Calculated properties

HSE06 hybrid DFT gives In substituting for Ge in SnGe2As4 [P-42m] (1 in 8) (remark: doubtful: it includes the strain energy of another functional's geometry) a substitution energy E_sub of 0.23 eV.
HSE06 hybrid DFT gives a tetragonal AlCo2W(110) slab [P4/mmm] (3.8 Å thick film) a calculated bandgap of 0.00 eV.
MACE-MPA-0 (machine-learned potential) gives Br at the Te position in trigonal NiHf6Te2 [P31m] (on 1 of 6 sublattice sites) a substitution energy E_sub of 1.64 eV.
r2SCAN meta-GGA predicts that a neutral vacancy on the Se sublattice in tetragonal Ga2AuSe4 [P-42m] (pure-element reservoirs, 28-atom supercell) has an E_form of 1.24 eV.
DFT (PBEsol) gives Si at the Ga position (next to 4 Ir) in trigonal Ga6RhIr2 [P-3m1] (on 1 of 24 sublattice sites) an electronic DOS in a window of about ±0.4 eV centered on the Fermi energy of 0.425 states/eV per atom.
r2SCAN meta-GGA predicts that a neutral Mg vacancy (site 1 of 2) in Mg7TiH16 [Fm-3m] (24-atom cell) has a mean outward displacement of first-shell atoms from the defect site of 0.256 Å and a largest displacement magnitude among host-lattice atoms of 0.256 Å.
HLE16 gives an orthorhombic ordered GaP0.4Sb0.6(100) slab [Imm2] (8.3 Å thick film) a calculated smallest direct gap of 1.695 eV. Experiment gives GaP0.4Sb0.6 (alloy, zinc blende, F-43m) a band gap of 1.04 eV (film, 300 K, spectroscopic ellipsometry).
PBEsol+DMFT gives hexagonal VNb2TaN4 [P-6m2] a max. long-lived d moment (PM state) of 0.000 μ_B and a largest equal-time local magnetic moment of any d shell of 1.684 μ_B.
r2SCAN meta-GGA gives orthorhombic Ga6Fe6Mn [Immm] an electronic DOS in a window of about ±0.4 eV centered on the Fermi energy of 0.409 states/eV per atom, a DOS spin polarization near EF of -14.43 % and a largest atomic spin magnetic moment of 3.945 μ_B.
DFT-LDA gives orthorhombic ordered Mg0.2Zn0.8O [Immm] a conduction-band effective mass of 0.22 m0.
PBEsol+DMFT gives a tetragonal Fe4Ge(110) slab [I4/m] (8.7 Å thick film) a max. long-lived d moment (PM state) of 2.366 μ_B and a largest equal-time local magnetic moment of any d shell of 2.641 μ_B.
DFT-LDA predicts that a neutral vacancy on the F sublattice (next to 1 La and 1 Mn) in monoclinic MnLaF5 [C2/c] (28-atom simulation cell) (remark: not the ground state; doubtful: the run may have ended in a false, metastable or unconverged electronic or spin state) has a M_tot per cell of 19 μ_B.